Simulation summary

When As2BaNi2 [C2/m] is calculated with PBE, the lattice constant a is 12.36 Å, the lattice constant b is 4.182 Å, the lattice constant c is 4.207 Å, the density is 6.551 g/cm³, the mean distance to the nearest neighbour is 2.567 Å and the β of the conventional cell is 109.4 °. We ran HSE03 on MoSSe [P63mc] and found that its calculated widest gap near the Fermi level is 1.032 eV and its calculated gap between filled and empty levels is 1.032 eV. In experiments on MoSSe (P3m1), the optical gap is 1.78 eV (film, 1 layer, 0 K, photoluminescence of the neutral exciton). When v_Sr^× in Au5Sr [P6/mmm] (54 atoms per supercell) is calculated with PBE, the density of states within about 0.4 eV of the Fermi level is 0.330 states/eV per atom. When CsRbSnIBr5 [Imm2] is calculated with LDA, the volume is 33.4 Å³ per atom.